{"compound": "GaAl3As4", "space_group": "P3m1", "method": "r²SCAN+rVV10", "net magnetization [μ_B/atom]": 0.00}
{"compound": "LuAlO3", "space_group": "Ia-3", "method": "DFT (r2SCAN)", "net magnetization [μ_B/atom]": 0.00}
{"compound": "zircon-type TaBO4", "system": "temperature: 300, mass of: Ta, mass: 92.9", "method": "Boltzmann equation in the hybrid HSE06, with Ta's mass set to 92.9", "average lattice thermal conductivity at 300 K from the Boltzmann transport equation (HSE06, mass of one element changed) [W/m-K]": 49.97, "lattice thermal conductivity along the most conductive direction at 300 K from the Boltzmann transport equation (HSE06, atomic mass of one element changed) [W/m-K]": 59.42, "smallest eigenvalue of κ_lat (HSE06, phonon BTE, T = 300 K, one element's mass altered) [W/m-K]": 45.24, "ratio of maximum to minimum directional lattice thermal conductivity at 300 K from the Boltzmann transport equation with HSE06 and a modified atomic mass for one element": 1.31, "average κL without isotope scattering at 300 K (HSE06 BTE, one element's mass modified) [W/m-K]": 50.20, "HSE06-BTE average phonon linewidth normalized by frequency at 300 K with mass substitution on one element [%]": 0.57}
{"compound": "Ac2Cd3Al5", "space_group": "P-4m2", "method": "DFT (r2SCAN)", "calculated band gap Eg [eV]": 0.00}
{"compound": "BeGa4Se7", "space_group": "P1", "method": "HSEsol", "net magnetization [μ_B/atom]": 0.00}
{"compound": "Mg4W2O9", "space_group": "C2/c", "method": "r²SCAN+U", "formation energy from the elements [eV per atom]": -2.62}
{"compound": "ZnCN2", "space_group": "R-3m", "system": "temperature: 300", "method": "DFT (r2SCAN)", "r2SCAN Boltzmann-transport lattice thermal conductivity κl along the best-conducting direction at 300 K [W/m-K]": 7.45, "average LTC at 300 K excluding isotope scattering, from r2SCAN Boltzmann transport calculations [W/m-K]": 5.08, "4ph scattering rate Γ_4ph normalised by the total rate for heat-carrying modes at 300 K (BTE with r2SCAN force constants) [%]": 18.1, "phonon mean free path at 50% cumulative lattice thermal conductivity at 300 K (BTE, r2SCAN) [nm]": 13.2, "a-axis lattice thermal conductivity at 300 K (r2SCAN, phonon BTE) [W/m-K]": 3.85, "b-axis lattice thermal conductivity at 300 K from the Boltzmann transport equation with r2SCAN [W/m-K]": 3.85}
{"compound": "AlNbO4", "space_group": "I41md", "system": "temperature: 300", "method": "DFT (r2SCAN)", "lattice thermal conductivity along the c axis at 300 K (BTE, r2SCAN) [W/m-K]": 5.48, "measured": "AlNbO4 (C2/m): thermal conductivity = 2 W/(m K) (polycrystal, 90.6% dense, 298 K, laser flash with DSC heat capacity)"}
{"compound": "GaAlSb2", "space_group": "R3m", "method": "r²SCAN+rVV10", "D_calc [g cm⁻³]": 4.90, "energy above the lowest-energy combination of other phases [meV per atom]": 3, "cohesion energy [eV per atom]": 3.31}
{"compound": "Y4InS3", "space_group": "Pm-3m", "method": "DFT (r2SCAN)", "D_calc [g cm⁻³]": 4.99, "energy above the lowest-energy combination of other phases [meV per atom]": 74, "DOS at the Fermi level [per eV per atom]": 0.26}
{"compound": "SmAc3Be4O10", "space_group": "P1", "method": "DFT (r2SCAN)", "shear modulus of elasticity [GPa]": 78, "tensile modulus [GPa]": 198}
{"compound": "BaAgSb", "space_group": "P63/mmc", "method": "hybrid DFT (HSE06)", "calculated band gap Eg [eV]": 0.53}